DFT results

1. Y3GeC (Pm-3m), constrained to the Y3SnC lattice: rSCAN near-Fermi-level density of states (DOS, window half-width ≈ 0.2 eV) 0.450 states/eV per atom
2. CdGeTeO6 (P-31m): HSE06+D3(BJ) near-Fermi-level density of states (DOS, window half-width ≈ 0.4 eV) 0.498 states/eV per atom
3. Ca3SeTe2 (P-3m1), constrained to the Ca3STe2 lattice: HSE average nearest-neighbor distance 3.055 Å, average distance from the Se site to its 6 nearest neighbors 2.991 Å
4. Sn4Se3Te (Pm): MACE-MPA-0 (machine-learned potential) (remark: doubtful: it includes the strain energy of another functional's geometry) formation energy from the elements -0.39 eV atom⁻¹
5. Mg2CdI6 (C2/m), pressurized to 8 GPa: GLLB-SC effective mass of electrons 0.52 m_0
6. BaSrCrNbO6 (F-43m), ferromagnetic: HSE largest local magnetic moment (spin contribution) 2.810 μ_B
7. Ga3BN2As2 (Pm): r²SCAN crystal density 5.699 g/cc, average nearest-neighbor distance 1.911 Å, lattice parameter along the a axis 4.882 Å, unit cell dimension b 3.441 Å, lattice parameter c 6.901 Å, angle β between the conventional lattice vectors a and c 91.04 deg
8. Co5PdGe3 (Amm2): LDA near-Fermi-level density of states (DOS, window half-width ≈ 0.2 eV) 1.140 states/eV per atom, DOS spin polarization near EF -49.94 %, largest local magnetic moment (spin contribution) 0.946 μ_B
9. Ga2Al3BAs6 (Cm): r²SCAN shortest As–X distance (X in the first shell) 2.119 Å, longest center-to-vertex distance in the As coordination polyhedron 2.539 Å
10. LaPd4Al (Cmmm): r2SCAN-L near-Fermi-level density of states (DOS, window half-width ≈ 0.2 eV) 0.330 states/eV per atom
11. HfZr3STe7 (P3m1), pressurized to 1.5 GPa: MGGAC calculated band gap Eg 0.00 eV
12. IrPtNi2Al4 (I4mm), +3% uniaxial strain along [110], other dimensions held: HSE12s+SOC calculated band gap Eg 0.00 eV
13. NbSeTe (P1): rev-vdW-DF2 near-Fermi-level density of states (DOS, window half-width ≈ 0.4 eV) 0.601 states/eV per atom
14. Ge5Si3C6 (Cm), -2% (001) biaxial strain: r²SCAN (remark: doubtful: two programs disagree under PBEsol) E(ε) − E(0) 9.962 meV atom⁻¹
15. SnSb3 (Pmm2): SevenNet-0 (machine-learned potential) formation energy from the elements 0.01 eV atom⁻¹
16. Ag2GeS3 (Cc), +3% (001) biaxial strain: LDA calculated band gap Eg 0.33 eV; vs experiment: unstrained Ag2GeS3 (Cmc21): band gap = 1.98 eV (optical absorption edge)
17. Co3Ni2Si5 (P4/mmm): GGA-PBEsol (remark: without LO-TO splitting) highest-frequency Γ mode without LO–TO splitting 374 1/cm
18. Sr2UCu2S5 (C2/m), +3% [001] uniaxial strain, lateral dimensions fixed: r²SCAN net magnetization 0.20 μB/atom
19. TiPtSi2 (Pmmm), -3% [010] uniaxial strain: PET-MAD-S 1.6 (machine-learned potential) (remark: doubtful: it relaxed to a cell whose proportions differ from the given one's by over 8%) cell volume per atom 13.9 Å³/atom
20. Ru9Al (P-6m2), -0.5% (11-20) biaxial strain: r²SCAN cell volume per atom 13.5 Å³/atom
21. Pb3HgSSe3 (Pm): LMBJ calculated Eg (direct) 1.801 eV
22. C6H8B2O4 (P-1), +2.4% equibiaxial strain in (010), other strain components zero: r2SCAN+D4 (remark: doubtful) mh* (harmonic average over directions) 1.875 m_0
23. YSc4InN6 (P2/m): PET-MAD-S 1.6 (machine-learned potential) formation energy from the elements -1.78 eV atom⁻¹
24. C8H6N2O2Te4 (P-1): r2SCAN+D3(BJ) longest center-to-vertex distance in the Te coordination polyhedron 2.087 Å